DFT results

BEEF-vdW run on BaPtN (#131) finished: atomic volume = 21.6 Å^3/atom
r2SCAN+SOC run on cubic germanium telluride finished: atomic volume = 26.7 Å^3/atom; vs experimental value: volume = 26.81 Å³/atom (diffraction)
HSE06 run on Fr3YLu2S6 (#12), pressure: 1 GPa finished: unit-cell parameter a = 6.979 Å, lattice parameter b = 12.09 Å, c-axis length = 8.432 Å, theoretical density = 6.317 g cm⁻³, nearest-neighbor distance averaged over all atoms = 2.916 Å, minimum first-shell distance around Y = 2.758 Å
r2SCAN+D3(BJ) run on TiSe5 (#63) finished: atomic volume = 24.1 Å^3/atom
r2SCAN+D3(BJ) run on Fe8S4TeSe3 (I4mm), +3.6% uniaxial strain along [100] finished: near-Fermi-level density of states (DOS, window half-width ≈ 0.4 eV) = 0.635 states/eV per atom, strain energy E_s = 6.445 meV per atom, tension-positive uniaxial stress = 3.493 GPa
PET-OMat-S (machine-learned potential) run on UPt4Cu (F-43m) finished: G_H = 86.92 GPa, polycrystalline Young's modulus (Hill) = 225.2 GPa, stiffness matrix element C11 = 267.5 GPa, stiffness matrix element C12 = 141.8 GPa, stiffness matrix element C44 = 108.0 GPa, isotropic Poisson ratio (VRH) = 0.296
PET-OMat-S (machine-learned potential) run on HfCoGa2 (Cmcm), -1% biaxial strain in the (100) plane finished: strain energy E_s = 1.777 meV per atom, average of the two in-plane principal stresses (tension taken as positive) = -1.894 GPa
HSE06 run on Mg2GdCu (#139), at the lattice parameters of Mg2GdAg finished: computed bandgap energy = 0.00 eV
r2SCAN run on Ca2TaSnO6 (#146) finished: near-Fermi-level density of states (DOS, window half-width ≈ 0.2 eV) = 0.275 states/eV per atom
PBEsol run on Li4Nb4SO7 (#8) finished: atomic volume = 10.3 Å^3/atom
PBEsol run on ZrSiC2 (#186) finished: atomic volume = 13.1 Å^3/atom
PBEsol run on Ni5AgCu4Sn2 (#8) finished: enthalpy of formation = -0.03 eV atom⁻¹
PBEsol run on Na2ZnBr4 (Cmmm), +1% biaxial strain in the (001) plane finished: computed bandgap energy = 3.19 eV
HISS run on NiTi (#147), [0001]–[1-100] shear strain: +3.38% finished: computed bandgap energy = 0.00 eV; vs experimental value: unstrained NiTi (austenite, Pm-3m): band gap = 0 eV (metallic, no gap)
AM05 run on antimony trifluoride (SbF3) (#194) finished: effective mass of electrons = 4.09 m0
PET-OMat-S (machine-learned potential) run on CsNa2Bi (#225) finished: atomic volume = 35.8 Å^3/atom
r2SCAN run on SrNi2P2 (I4/mmm), -1.2% biaxial strain in the (110) plane finished: unit-cell parameter a = 3.886 Å, c-axis length = 11.00 Å, theoretical density = 5.340 g cm⁻³, nearest-neighbor distance averaged over all atoms = 2.418 Å, minimum first-shell distance around P = 2.227 Å, longest center-to-vertex distance in the P coordination polyhedron = 2.227 Å
WC run on YAgAl (#44) finished: near-Fermi-level density of states (DOS, window half-width ≈ 0.2 eV) = 0.544 states/eV per atom
BEEF-vdW run on Ta2W3Sn (#65) finished: near-Fermi-level density of states (DOS, window half-width ≈ 0.2 eV) = 0.619 states/eV per atom
TM run on Ti4Al2Sn5Ge (#8) (remark: doubtful: it includes the strain energy of another functional's geometry) finished: enthalpy of formation = -0.40 eV atom⁻¹
evGW0@PBEsol run on Rb2AsSnH (#11) finished: computed bandgap energy = 1.36 eV
r2SCAN run on Lu2NiIrAl4 (#38), -1.5% biaxial strain parallel to (010) finished: longest center-to-vertex distance in the Ni coordination polyhedron = 3.000 Å, (010) out-of-plane strain = 1.330 %
LDA run on Mg3N2 (P63/mmc) finished: bulk modulus B = 116 GPa
WC run on InSc2Ni (#123) finished: near-Fermi-level density of states (DOS, window half-width ≈ 0.2 eV) = 0.613 states/eV per atom, mean magnitude of the group velocity on the Fermi surface = 4.341 10⁵ m/s